Computed values

[r2SCAN+U+rVV10] CsAgMn2I8 (space group R-3): field gradient Vzz (Mn) = -0.58 ×10²¹ V/m², field gradient's asymmetry (Mn) = 0.00, quadrupole coupling size (Mn) = 4.65 MHz, highest NQR line (Mn) = 1.40 MHz
[r2SCAN meta-GGA] Mg3Sb (space group I4/mmm): field gradient Vzz (Sb) = 2.93 ×10²¹ V/m², field gradient's asymmetry (Sb) = 0.00, quadrupole coupling size (Sb) = 38.4 MHz, highest NQR line (Sb) = 11.5 MHz
[r2SCAN meta-GGA] β-quartz SiO2: field gradient Vzz (Si) = 0.77 ×10²¹ V/m², field gradient's asymmetry (Si) = 0.63, field gradient Vzz (O) = 9.53 ×10²¹ V/m², field gradient's asymmetry (O) = 0.06, quadrupole coupling size (O) = 5.90 MHz, highest NQR line (O) = 1.77 MHz [lab value: SiO2 (P41212): field gradient asymmetry = 0.125 (for O), quadrupole coupling = 5.3 MHz (for O, for ¹⁷O)]
[r2SCAN+rVV10] C9H8N2O (space group P-1): field gradient Vzz (O) = -17.0 ×10²¹ V/m², field gradient's asymmetry (O) = 0.13, quadrupole coupling size (O) = 10.5 MHz, highest NQR line (O) = 3.15 MHz
[r2SCAN+U] Li2PbNiO4 (space group Imma): field gradient Vzz (Pb) = -22.5 ×10²¹ V/m², field gradient's asymmetry (Pb) = 0.38, field gradient Vzz (Ni) = 1.55 ×10²¹ V/m², field gradient's asymmetry (Ni) = 0.17, quadrupole coupling size (Ni) = 6.09 MHz, highest NQR line (Ni) = 3.06 MHz
[r2SCAN+rVV10] RbZnInBr4 (space group P21/m): field gradient Vzz (Rb) = -2.72 ×10²¹ V/m², field gradient's asymmetry (Rb) = 0.39, quadrupole coupling size (Rb) = 8.78 MHz, highest NQR line (Rb) = 4.50 MHz, field gradient Vzz (Zn) = -1.06 ×10²¹ V/m², field gradient's asymmetry (Zn) = 0.99
[r2SCAN meta-GGA] B2CS (space group I-42d): field gradient Vzz (S) = -1.56 ×10²¹ V/m², field gradient's asymmetry (S) = 0.00, quadrupole coupling size (S) = 2.61 MHz, highest NQR line (S) = 1.31 MHz
[r2SCAN meta-GGA] SrMgSi (space group Pnma): field gradient Vzz (Sr) = 3.59 ×10²¹ V/m², field gradient's asymmetry (Sr) = 0.18, quadrupole coupling size (Sr) = 26.5 MHz, highest NQR line (Sr) = 4.40 MHz, field gradient Vzz (Mg) = 0.71 ×10²¹ V/m², field gradient's asymmetry (Mg) = 0.07